| crystal | space group | system | measured | method | remark | formation energy [eV per atom] |
|---|---|---|---|---|---|---|
| InPt4Sb | No. 12 | - | - | PET-OMAD-S (machine-learned potential) | - | -0.24 |
| RuSbS | P21/c | - | - | PBEsol | - | -0.53 |
| AsP2Ta3 | No. 8 | - | - | WC | doubtful: it includes the strain energy of another functional's geometry | -0.87 |
| pyrite-type SnO2 | Pa-3 | - | SnO2 (P42/mnm): formation enthalpy = -2.007 eV/atom (298 K, Barin thermochemical tables) | LDA | doubtful: it includes the strain energy of another functional's geometry | -2.04 |
| GaTaTe4 | No. 10 | - | - | PET-OMat-S (machine-learned potential) | doubtful: it includes the strain energy of another functional's geometry | -0.19 |
| B4N3P | No. 166 | isolated sheet, 1-layer-thick film | - | PBE+D3 | doubtful: it includes the strain energy of another functional's geometry | -0.71 |
| Be6Co2FeMnZn6 | No. 121 | - | - | SevenNet-l3i5 (machine-learned potential) | - | -0.05 |
| Pt2S7SeSn2 | No. 8 | - | - | LAK | doubtful: it includes the strain energy of another functional's geometry | -0.50 |
| BiSbTe3 | No. 10 | isolated sheet, 1-layer-thick film | - | LDA | doubtful: it includes the strain energy of another functional's geometry | -0.10 |
| CoGe2NiPd2Si2 | No. 6 | - | - | SevenNet-0 (machine-learned potential) | - | -0.41 |
| Al2AsGa2NP2 | No. 8 | - | - | PBE | - | -0.49 |
| VNiSi | F-43m | - | - | PET-OMat-S (machine-learned potential) | - | -0.36 |
| rock-salt lead telluride | - | - | formation enthalpy = -70.6 kJ/mol (at 298 K) | PET-OMAD-S (machine-learned potential) | - | -0.37 |
| Cd3SSeTe | No. 156 | - | - | PBEsol | - | -0.50 |
| HfZrN2 | P2/m | - | - | r2SCAN | doubtful: it includes the strain energy of another functional's geometry | -2.00 |
| MgO5Zn4 | No. 12 | - | - | PBEsol | - | -1.64 |
| Ge4SSe2Te | No. 6 | - | - | LDA | - | -0.25 |
| Ta4Nb2O15 | Cm | - | - | LAK | doubtful: it includes the strain energy of another functional's geometry | -3.08 |
| MoSn2 | No. 180 | - | - | PBEsol | doubtful: it includes the strain energy of another functional's geometry | 0.11 |
| Co3GeSi3Ti2 | No. 38 | - | - | rSCAN | doubtful: it includes the strain energy of another functional's geometry | -0.36 |
| GeBi2Te4 | R3m | - | GeBi2Te4 (R-3m): formation enthalpy = -114 kJ/mol | LDA | - | -0.17 |
| AlGa4N5 | No. 82 | - | - | PET-MAD-S 1.6 (machine-learned potential) | - | -0.87 |
| sodium iron arsenide (NaFeAs) | No. 129 | - | - | WC | - | -0.24 |
| B6CoFeNi4 | No. 8 | - | - | PET-OMat-S (machine-learned potential) | - | -0.27 |
| As2In2MoW | No. 12 | - | - | PBE | doubtful: it includes the strain energy of another functional's geometry | 0.31 |
| C7Ge | No. 215 | - | - | LDA | - | 0.71 |
| GeNi2Si | No. 25 | - | - | vdW-DF-cx | doubtful: it includes the strain energy of another functional's geometry | -0.32 |
| La2O9Si3 | No. 176 | - | - | MACE-MPA-0 (machine-learned potential) | - | -3.28 |
| GaIn2Sb3 | No. 156 | - | - | r2SCAN | doubtful: it includes the strain energy of another functional's geometry | -0.22 |
| zinc telluride (ZnTe) | No. 186 | - | ZnTe (F-43m): formation enthalpy = -119.2 kJ/mol, or -0.6177 eV/atom (experimental value from handbooks) | PBEsol | - | -0.40 |
| Mg5Se7Zn2 | No. 71 | - | - | PBEsol | - | -1.01 |
| AgCoCuPd | No. 156 | - | - | PBEsol | - | 0.28 |